r2SCAN meta-GGA run on silver metaniobate (Pbcm, orthorhombic) finished: mean atomic volume = 12.2 Å³/atom [experiment: volume 12.15 Å³/atom (292 K, diffraction)]
HSE06 hybrid DFT run on C5H8Cu2N4 (Pna21, orthorhombic) finished: calculated min. direct gap = 3.89 eV, calculated energy gap including spin-orbit interaction = 3.71 eV
r²SCAN+rVV10 run on CdGa4Bi4S (R3m) finished: E_f = -0.14 eV/atom
r²SCAN+rVV10 run on Ta2IrS6 (C2/m, monoclinic) finished: E_f = -0.93 eV/atom
r²SCAN+rVV10 run on Cs2Li2ThSe4 (C2/m) finished: splitting of the top two valence bands = 0.21 eV
HSE06 hybrid DFT run on Ca3AlTi2Si3O14F (P-1, triclinic) finished: calculated energy gap including spin-orbit interaction = 4.79 eV
r2SCAN meta-GGA run on Ni3InSnSe2 (R-3m) finished: absorptive part of the interband relative permittivity at 0.5 eV = 52, absorptive part of the interband relative permittivity at 0.75 eV = 36, absorptive part of the interband relative permittivity at 1 eV = 15, absorptive part of the interband relative permittivity at 1.25 eV = 16, absorptive part of the interband relative permittivity at 1.5 eV = 17, absorptive part of the interband relative permittivity at 2 eV = 13
r2SCAN meta-GGA run on AgPdIrF6 (P42nm), 193Ir Mössbauer spectrum finished: iridium isomer shift referenced to metallic iridium = -2.98 mm/s
r2SCAN meta-GGA run on Sr6Au3P (P21/c, monoclinic) finished: mean atomic volume = 35.4 Å³/atom
r²SCAN+rVV10 run on C5HN9O4 (P21/c, monoclinic) finished: distance to the convex hull = 683 meV atom⁻¹, energy of cohesion = 4.84 eV/atom, ρ_calc = 1.90 g/cm3
r²SCAN+rVV10 run on CsAcSeS (R3m, rhombohedral) finished: conduction-band effective mass parallel to the ab plane = 0.53 m_e, m_e* along c = 0.76 m_e
r2SCAN meta-GGA run on BaGa2Ge2O8 (C2/c, monoclinic) finished: 5p-projected electron count per Ba site in the occupied bands = 5.9, Ba 5p-band center vs. VBM (occupied states) = -9.80 eV, 4s-projected electron count per Ga site in the occupied bands = 0.5, Ga 4s-band center vs. VBM (occupied states) = -5.37 eV, 4p-projected electron count per Ga site in the occupied bands = 0.8, Ga 4p-band center vs. VBM (occupied states) = -2.82 eV
r²SCAN+U run on V3O5F (Pc, monoclinic) finished: elastic constant C11 = 276 GPa, elastic constant C12 = 173 GPa, elastic constant C13 = 152 GPa, elastic constant C22 = 276 GPa, elastic constant C23 = 154 GPa, elastic constant C33 = 369 GPa
r2SCAN meta-GGA run on Nb5Ru6Cu (Immm, orthorhombic) finished: E_f = -0.25 eV/atom
r2SCAN meta-GGA run on BaCa2LaAu (P4/mmm, tetragonal) finished: intraband plasma frequency = 2.49 eV, RMS Fermi velocity = 2.97 ×10⁵ m/s, ρ·λ = 25.7 ×10⁻¹⁶ Ω m², minimum plasma energy ħω_p = 2.29 eV, largest principal plasma frequency = 2.84 eV, resistivity × MFP along the best axis = 19.9 ×10⁻¹⁶ Ω m²
r2SCAN meta-GGA run on ZnPtRh2O6 (Cmmm) finished: absorptive part of the interband relative permittivity at 3 eV = 6.9, absorptive part of the interband relative permittivity at 5 eV = 7.6